Within DFT-PBEsol, SiV$_5$ (space group Cmmm, no. 65) (external pressure of 5 GPa) is found to have a density of electronic states g(E) within roughly 0.2 eV on either side of the Fermi level of 0.937 states/eV per atom.

Within optPBE-vdW, AlGa$_5$N$_3$Sb$_3$ (space group Cm, no. 8) is found to have a density of electronic states g(E) within roughly 0.4 eV on either side of the Fermi level of 0.216 states/eV per atom.

Ta$_2$O$_5$ (tantalum(V) oxide) (space group C2/m, no. 12) ([001] axis strained uniaxially by +1.6%) was studied in DFT-r2SCAN (remark: doubtful: it relaxed to a cell whose proportions differ from the given one's by over 8%), where its V/N equals 18 Å³ per atom. Measurements on unstrained Ta2O5 (Pmmm) find a volume of 12.73 Å³/atom (diffraction).

Within PET-OMat-S (machine-learned potential), Nb$_2$Ta$_6$Zr (space group P$\bar{3}$m1, no. 164) is found to have a K$_0$ of 159 GPa.

Within PBEsol+SOC, ClHNiO (space group Cm, no. 8) (↑↑↓ spin order) is found to have a net magnetic moment μ of 0.2 μ_B/atom.

Hg$_3$Se$_3$Te$_4$Zn$_4$ (space group R3m, no. 160) was studied in DFT-r2SCAN, where its formation energy equals -0.4 eV per atom.

Within WC, Cd$_2$MgN$_4$W (space group I$\bar{4}$2m, no. 121) (same cell size and shape as MgZn$_2$WN$_4$) is found to have a calculated direct gap E$_g$,dir of 2.659 eV.

Ag$_7$Pd$_2$ (space group I4/mmm, no. 139) was studied in DFT-r2SCAN, where its calculated VBM–CBM gap equals 0.0 eV.